Calculated properties

compound & space group & case & theory & volume [Å³/atom] & experiment \\
\hline
GeSiC$_{2}$ & R3m & +0.5% uniaxial strain along [0001] & GFN1-xTB (tight binding) & 12.2 & - \\
ZnAuTi$_{4}$C$_{2}$ & P$\bar{6}$m2 & - & DFT-PBEsol & 13.4 & - \\
AlB2-type NbB2 & P6/mmm & - & rev-vdW-DF2 & 9.3 & - \\
Zn3BiI3 & Pm & - & PET-OMat-S (machine-learned potential) & 37.6 & - \\
Ca$_{5}$Sr$_{3}$As$_{4}$ & C2 & - & N12-SX & 29.4 & - \\
Cu$_{2}$AgSiS$_{4}$ & I$\bar{4}$2m & - & PET-MAD-S 1.6 (machine-learned potential) & 18.7 & - \\
VNbHfSrO$_{8}$ & Cm & - & DFT-PBEsol & 15.9 & - \\
skutterudite iridium triantimonide & - & -0.8% biaxial strain in the (111) plane & DFT-r2SCAN & 25.1 & unstrained IrSb3 (Im-3): volume = 24.76 Å³/atom (diffraction) \\
ZrIn3 & I4/mmm & +1.2% biaxial strain in the (001) plane & MS-PBEl & 22.7 & - \\
BiYNa$_{2}$Te$_{3}$Se & Pm & - & PET-MAD-S 1.6 (machine-learned potential) & 31.0 & - \\
TiHf$_{2}$SiO$_{8}$ & I$\bar{4}$m2 & at 6 GPa & PET-OMat-S+D3(BJ) (machine-learned potential) & 11.2 & - \\
HgZnS$_{2}$ & Pmn2$_{1}$ & -1.5% biaxial strain in the (001) plane & DFT-HSE06 & 23.7 & - \\